At the GGA-PBE level, a (001)-oriented surface of B20 RuGe [P213, cubic] (9.8 Å thick film) shows an average nearest-neighbor distance ⟨dNN⟩ of 2.479 Å, a film thickness (nucleus to nucleus) of 8.165 Å and a shortest nearest-neighbor distance of 2.457 Å.
At the RPBE+D3 level, a (110)-oriented surface of SnS2 [I-42d, tetragonal] (9.5 Å thick film) shows an IP of 6.15 eV. In the lab, SnS2 (P-3m1) shows an ionisation energy of 6.54 eV.
At the GGA-PBE level, a (100)-oriented surface of AlLaO3 [I4/mcm, tetragonal] (10.8 Å thick film) shows an IP of 6.13 eV.
According to GGA-PBE, Cs2O [R-3m, rhombohedral] has a calculated smallest direct gap of 0.989 eV. As measured, it has a smallest direct gap of 2.2 eV (powder, 4.2 K, optical absorption).
At the PBE0@PBE level, a two-dimensional (2D) nanosheet of ordered Hf0.5Zr0.5Se2 [C2/m, monoclinic] (1L) shows a calculated smallest direct gap of 1.919 eV.
According to mBJ, MgGe2O5 [P-1] (remark: doubtful) has a mh* (harmonic average over directions) of 3.528 m_0.
According to HSE, HfSnZr2O6S2 [Fmm2] has a calculated largest energy gap near the Fermi level of 3.153 eV and a calculated energy of the lowest unoccupied state relative to the highest occupied state of 3.153 eV.
At the PBE0@PBE level, the neutral Te vacancy (V_Te) (3-fold site) in ordered Sb2Se1.5Te1.5 [P-1, triclinic] (simulation box of 30 atoms) shows a calculated largest energy gap near the Fermi level of 1.414 eV and a calculated energy of the lowest unoccupied state relative to the highest occupied state of 1.414 eV. In the lab, undoped Sb2Se1.5Te1.5 (alloy) shows an optical gap of 0.09 eV (optical properties).
According to DFT-LDA, a (110)-oriented surface of L10 CuNi (10.3 Å thick film) has a work function of 5.27 eV.
According to PBE+U, rutile TiO2 [P42/mnm] has a calculated smallest direct gap of 2.252 eV. As measured, it has a smallest direct gap of 3.2 eV (rutile).
According to GGA-PBEsol, the neutral H interstitial (H_i) in AgP2 [P21/c, monoclinic] (simulation box of 24 atoms) has a max. displacement of host atoms of 0.258 Å.
According to HSEsol, LiRbO [Pnma, orthorhombic] has a calculated bandgap of 3.84 eV.
At the GGA-PBE level, AlMoSi [P3212, trigonal] shows a calculated bandgap of 0.00 eV.
At the PET-MAD-S 1.6 (machine-learned potential) level, a (110)-oriented surface of L21 InCu2Sc (8.9 Å thick film) shows a surface energy γ of 1.38 J m-2.
According to rSCAN, a two-dimensional (2D) nanosheet of C [Fmmm, orthorhombic] (3L) has a work function of 4.37 eV. Experimentally, C (graphene, P63/mmc) has a work function of 4.6 eV (monolayer).
At the PW91 level, a (10-11)-oriented surface of trigonal Te (8.4 Å thick film) shows a work function of 4.70 eV. As measured, Te (P3121) has a work function of 4.7 eV (contact potential).
At the GGA-PBE level, the (100) surface of HfZrO4 [P21] (10.2 Å film) shows an EA of 3.72 eV.
At the GGA-PBEsol level, a (11-20)-oriented surface of N-phase NbNaO3 (5.5 Å thick film) shows a surface energy γ of 0.76 J m-2.
According to GGA-PBE, a two-dimensional (2D) nanosheet of Bi2Te3 has an IP of 5.43 eV.
At the BLYP level, the neutral Na vacancy (V_Na) (next to 4 Al, 1 Ge, 4 Na and 4 Si) in Al2Na2SiGe [P4mm, tetragonal] (simulation box of 24 atoms) shows a density of states within about 0.4 eV of the Fermi energy of 0.171 states/eV per atom.
According to PBE+D3, a two-dimensional (2D) nanosheet of Janus SnSSe [P3m1, trigonal] (4L) (remark: doubtful) has an IP of 5.42 eV.
According to GGA-PBEsol, a (100)-oriented surface of ordered Ge0.5Si0.5O2 [Pmn21, orthorhombic] (8.4 Å thick film) has a surface energy γ of 2.32 J m-2.
At the GGA-PBEsol level, a (11-20)-oriented surface of 2H-AlP (3.9 Å thick film) shows an IP of 6.01 eV.
According to GGA-PBEsol, the neutral Si vacancy (V_Si) in GeSiN2O [P21, monoclinic] (relative to the pure elements, supercell of 30 atoms) has an E_f of 13.12 eV.